First-principles data

Formula  Symmetry  System  Functional  Remark  Result  expt.
TaNb2VO10  Pm, #6  N replacing O (site 3 of 10), 10% N substitution  DFT-LDA  doubtful  cell length c 12.63 Å  -
SiO2  R32, #155  Bi replacing Si, substitution level 1/9  DFT (PBE)  -  cell length c 7.909 Å; mean dopant-site bond length (CN = 4) 2.147 Å; volume change per atom 3.792 %  -
LiNbO3-type LiTaO3  -  -  r2SCAN meta-GGA  doubtful: two programs disagree under PBEsol  cell length c 13.81 Å  a = 5.151, c = 13.773 Å (single crystal, 298 K, near-stoichiometric composition)
GeSe2  P-3m1, #164  P replacing Se, 25% P substitution  rev-vdW-DF2  -  cell length c 5.288 Å  -
NiWO4  P2/c  -  DFT-LDA  doubtful  cell length c 4.839 Å; average nearest-neighbour interatomic distance 1.858 Å; shortest interatomic contact 1.795 Å  a = 4.599, b = 5.661, c = 4.907 Å (powder, on the paper's own axes)
cinnabar-type HgTe  -  Zn replacing Hg, substitution level 1/12  DFT (PBE)  -  cell length c 10.40 Å; mean dopant-site bond length (CN = 2) 2.660 Å; volume change per atom -1.145 %  -
anatase-type SnO2  I41/amd  P substituting for O, 1 in 20  DFT (PBEsol)  -  cell length c 10.27 Å; mean dopant-site bond length (CN = 3) 2.445 Å; volume change per atom 3.861 %  -
YSi2NbO8  I-4, #82  P replacing O (site 1 of 2), substitution level 1/16  DFT (PBEsol)  -  cell length c 11.26 Å; mean shortest interatomic distance from the doping site 1.775 Å; volume change per atom 10.84 %  -
Ba3N  P63/mcm  Ca substituting for Ba, 16.7% Ca  DFT (PBE)  -  cell length c 6.901 Å; mean dopant-site bond length (CN = 2) 2.398 Å; volume change per atom -6.005 %  -
Ba2ZrNbO6  P4/mmm  Cl substituting for O (next to 2 Zr), 16.7% Cl  DFT (PBEsol)  -  cell length c 8.097 Å; mean dopant-site bond length (CN = 2) 2.489 Å; volume change per atom 17.99 %  -
Cd2HfZrO6  R3  -  DFT (PBEsol)  doubtful  cell length c 14.42 Å  -
GeS  R3m  under -3% of biaxial strain in the (0001) plane  DFT (PBE)  doubtful  cell length c 10.57 Å  -
ThRu2  I41/amd  Pt substituting for Ru, under +1% of biaxial strain in the (001) plane, 1 in 16  DFT (PBEsol)  -  cell length c 7.458 Å; mean dopant-site bond length (CN = 6) 2.717 Å; volume change per atom 0.311 %  -
KIF4  Fmmm, #69  Te replacing I, substitution level 1/4  r2SCAN meta-GGA  doubtful  cell length c 11.48 Å; mean dopant-site bond length (CN = 4) 2.055 Å  -
CrPtTe2  P-3m1, #164  -  DFT (PBEsol)  -  cell length c 5.572 Å; density 9.880 g/cm³; average nearest-neighbour interatomic distance 2.764 Å; shortest interatomic contact 2.757 Å  -
hcp Cu  P63/mmc, #194  Zn substitutional, -1.2% equibiaxial strain parallel to (0001), Zn doping level 2.78%  DFT (PBEsol)  doubtful: differences from other cells or methods may come from unequal k-meshes, smearings or other settings  cell length c 4.196 Å; mean dopant-site bond length (CN = 12) 2.533 Å; volume change per atom 0.638 %  -
TiO2  P6222, #180  Br replacing O, 5.56% Br substitution  r2SCAN meta-GGA  -  cell length c 6.237 Å; mean dopant-site bond length (CN = 2) 2.504 Å; volume change per atom 0.443 %  -
PtCoO2  R-3m, #166  -  DFT (PBEsol)  doubtful  cell length c 17.73 Å  a = 2.823, c = 17.808 Å (delafossite, hexagonal setting, powder XRD)
CdHgTe2  Cm, #8  In replacing Cd (site 3 of 3), substitution level 1/9  DFT (PBEsol)  -  cell length c 13.03 Å; mean dopant-site bond length (CN = 4) 2.844 Å; volume change per atom 0.802 %  -
InF3  R-3c, #167  -  DFT (PBE)  -  cell length c 14.53 Å; density 4.355 g/cm³; average nearest-neighbour interatomic distance 2.096 Å; mean separation ⟨d⟩ between indium and its 6 closest neighbors 2.096 Å  a = 5.419, c = 14.43 Å (VF3 type), density 4.39 g/cm³ (hexagonal, 298 K)
RuCoSi  P-62m  Ni substituting for Ru, 16.7% Ni  DFT (PBEsol)  -  cell length c 2.709 Å; mean dopant-site bond length (CN = 12) 2.518 Å; volume change per atom -2.608 %  -
Sc2O3  R-3c, #167  Sn replacing Sc, 25% Sn substitution  DFT (PBEsol)  doubtful  cell length c 14.14 Å  -
MgZnSi2O6  R3, #146  -  DFT (PBE)  doubtful  cell length c 13.87 Å  -
KO4I  I41/a  -  DFT (PBE)  doubtful  cell length c 13.06 Å  a = 5.75, c = 12.63 Å (tetragonal)
SnSi5  I-4m2  Sb substituting for Sn, 1 in 5  DFT (PBEsol)  doubtful  cell length c 16.91 Å  -
SnS2  I41/amd, #141  Cl replacing S, substitution level 1/16  DFT (PBE)  doubtful  cell length c 10.59 Å  -
SnGe2Si5  R3m, #160  Ga replacing Sn, substitution level 1/4  DFT (PBE)  doubtful  cell length c 39.51 Å; mean dopant-site bond length (CN = 4) 2.426 Å  -
BaPd2PAs  P4mm, #99  Sr replacing Ba, 25% Sr substitution  DFT (PBEsol)  doubtful  cell length c 5.591 Å; volume change per atom -2.409 %  -
B2CSe  R3m, #160  P replacing Se, substitution level 1/7  DFT (PBE)  doubtful  cell length c 19.78 Å  -
CuAu-ordered Ga2PAs  -  Hg replacing Ga, 25% Hg substitution  r2SCAN meta-GGA  -  cell length c 5.796 Å; mean dopant-site bond length (CN = 4) 2.581 Å; volume change per atom 4.977 %  -
hcp Cd  P63/mmc, #194  Ag substitutional, +2% equibiaxial strain parallel to (0001), Ag doping level 6.25%  DFT (PBE)  doubtful  cell length c 5.457 Å; volume change per atom -1.853 %  -
InGaS2  P63mc, #186  Pb replacing Ga, 25% Pb substitution  r2SCAN+D3(BJ)  doubtful  cell length c 16.12 Å; volume change per atom 2.906 %  -